Computed values

DFT-HSE06 run on Ba2CoPtN in P4/mmm (remark: not the ground state; doubtful) finished: volume = 23 Å³ per atom
DFT-HSE06 run on TiMo in C2/m finished: volume = 16 Å³ per atom
DFT-PBEsol run on RhSiS in P2_1/c finished: volume = 15 Å³ per atom
DFT-PBEsol run on Mg2SbP3 in Cmc21 finished: volume = 25 Å³ per atom
WC run on Sr2Au2PAs in P-6m2, -1.2% [11-20] uniaxial strain finished: volume = 23 Å³ per atom
DFT-HSE06 run on Zr2RhCu3Al2 in P3m1 finished: volume = 16 Å³ per atom
SevenNet-0 (machine-learned potential) run on Li6PS5Cl in F-43m finished: volume = 21 Å³ per atom
OFR2 run on Cr2Pd3Pt5 in Pm, opposite spins on successive (001) layers finished: volume = 15 Å³ per atom
DFT-HSE06 run on ReWCr10 in P-1 finished: volume = 12 Å³ per atom
EAM (force field) run on TaFeNi2 in P4/mmm finished: volume = 12 Å³ per atom
DFT-r2SCAN run on Sc2Fe2CSn2 in C2/m, spin polarisation off finished: volume = 17 Å³ per atom
PET-MAD-S 1.6 (machine-learned potential) run on InGa2AlP2N2 in P2, +1% [010] uniaxial strain finished: volume = 16 Å³ per atom
PET-MAD-S 1.6 (machine-learned potential) run on ZrMoSi2C4 in P3m1, P3m1 ordering, 10% unlike pairs finished: volume = 12 Å³ per atom
GFN1-xTB (tight binding) run on Mo3WSe8 in Cm (remark: doubtful: it relaxed to a cell whose proportions differ from the given one's by over 8%) finished: volume = 20 Å³ per atom
rVV10 run on C20H14N2O8 in P-1 finished: volume = 10 Å³ per atom; vs measured: volume 9.84 Å³/atom (296 K, diffraction)
MS-B86bl run on NaInO2 (sodium indate) in R-3m, -0.8% [1-100] uniaxial strain finished: volume = 13 Å³ per atom
DFT-PBEsol run on W2Mo4AlGa in P-1, P-1-ordered finished: volume = 15 Å³ per atom
DFT-PBE run on Tb6Ni6As17 in I-43m finished: volume = 20 Å³ per atom
DFT-PBEsol run on Ag2S3 in Immm finished: volume = 19 Å³ per atom
DFT-r2SCAN run on GeSe2 in I-42d finished: volume = 28 Å³ per atom
DFT-r2SCAN run on MgY2Ni4Si3 in P-4m2, +1% biaxial strain in the (110) plane finished: volume = 16 Å³ per atom
HSE06+D3 run on C4H4Cl2HgN2O in P21/c, at 4.5 GPa finished: volume = 11 Å³ per atom; vs measured: C4H4Cl2HgN2O (P21/c) at ambient pressure: volume 13.60 Å³/atom (295 K, diffraction)
r2SCAN+D3(BJ) run on Al6Te7Se in Pm, under 2 GPa finished: volume = 25 Å³ per atom
DFT-PBEsol run on Sc3FeGa3Ge2 in P-62m finished: volume = 17 Å³ per atom